Simulation summary

Compound & Symmetry & Case & Method & Remark & Average volume per atom [Å3/atom] & lab value \\
\hline
TiTaIrNi5 & Pmm2 & - & hybrid DFT (HSE06) & - & 12.2 & - \\
nickel indium oxide (Ni$_6$InO$_8$) & Fm$\bar{3}$m, no. 225 & - & DFT-PBEsol & - & 11.7 & - \\
calcium nickel nitride (CaNiN) & P4/mmm, no. 123 & -0.8% uniaxial strain along [001] & DFT (r2SCAN) & - & 14.8 & unstrained CaNiN (P42/mmc): volume 14.98 Å³/atom (diffraction) \\
CS$_2$ & Cmce, no. 64 & - & DFT (LDA) & doubtful: it relaxed to a cell whose proportions differ from the given one's by over 8% & 21.5 & - \\